[r2SCAN meta-GGA] NbO8Si2Y (I-4m2): computed lowest direct bandgap = 3.079 eV
[PBE0] Al2As5Ga4P (P3m1): computed lowest direct bandgap = 2.322 eV
[HSE06 hybrid DFT] LaS3Y (P3m1), +3.6% strain applied along the [0001] axis: computed lowest direct bandgap = 3.205 eV [experiment: unstrained LaS3Y (P21/m): band gap = 2.0 eV (at an unstated temperature)]
[HSE06 hybrid DFT] AsGaIn2Sb2 (P3m1), under an applied pressure of 4.5 GPa: computed lowest direct bandgap = 0.243 eV
[HSE06@PBE] MoS3SeW (P3m1), ε_biax = -1% in the (0001) plane: computed lowest direct bandgap = 1.802 eV
[DFT (PBEsol)] GeO2 (I41/amd): computed lowest direct bandgap = 2.904 eV [experiment: GeO2 (rutile, P42/mnm): optical gap = 5.35 eV (direct-allowed transition)]
[HSE06@PBE] AsIn3P2 (Cm), ε_biax = -2% in the (001) plane: computed lowest direct bandgap = 0.965 eV
[DFT (PBEsol)] Cd3MgS2Se2 (Cm), ε_biax = -3% in the (001) plane: computed lowest direct bandgap = 0.906 eV
[HSE06 hybrid DFT] rhombohedral B4C: computed lowest direct bandgap = 2.574 eV [experiment: band gap = 2.1 eV (rhombohedral, 298 K, listed as direct)]
[PBE+rVV10L] Mo3S6Se2W (Pmm2), under +2.4% shear between [100] and [001]: computed lowest direct bandgap = 1.284 eV
[r2SCAN meta-GGA] lithium niobate-type MgO3Ti: computed lowest direct bandgap = 3.952 eV [experiment: MgO3Ti (geikielite, R-3): band gap = 3.7 eV]
[GW (G₀W₀@PBEsol)] zinc-blende GeSi, ε_biax = +3.6% in the (110) plane: computed lowest direct bandgap = 1.464 eV
[DFT (PBE)] half-Heusler GePtTi, +1.6% biaxial strain parallel to (001), zero out-of-plane strain: computed lowest direct bandgap = 1.665 eV
[DFT (PBEsol)] C5Si3Ti2 (P3m1): computed lowest direct bandgap = 1.195 eV
[HSE06 hybrid DFT] 4H-Br2Cd: computed lowest direct bandgap = 4.025 eV [experiment: Br2Cd (R-3m): band gap = 4.5 eV]
[optB88-vdW] MoO6W (Pm), -2.4% strain applied along the [010] axis: computed lowest direct bandgap = 2.568 eV
[HSE06@PBE] BiCa2NbO6 (Pmm2): computed lowest direct bandgap = 3.127 eV
[mBJ] NaLiS2 (P3m1): computed lowest direct bandgap = 2.340 eV
[HSE06@PBE] HfZrO4 (Pc), -1.5% biaxial strain in the (001) plane: computed lowest direct bandgap = 6.186 eV
[HSE06@PBE] cubic HfO2 (Fm-3m): computed lowest direct bandgap = 5.570 eV [experiment: HfO2 (monoclinic, P21/c): smallest direct gap = 5.61 eV (powder, 300 K, diffuse reflectance)]
[revPBE] InO3Sc (R3c): computed lowest direct bandgap = 3.000 eV
[DFT (PBEsol)] InSe, ultrathin sheet, uniaxially strained by +1% along a shortest lattice vector: computed lowest direct bandgap = 1.985 eV
[DFT-LDA] wurtzite SeZn, under an applied pressure of 2 GPa: computed lowest direct bandgap = 1.564 eV [experiment: SeZn (wurtzite, P63mc) at ambient pressure: band gap = 2.83 eV]
[r2SCAN meta-GGA] Cd5S4Se (C2/m): computed lowest direct bandgap = 0.385 eV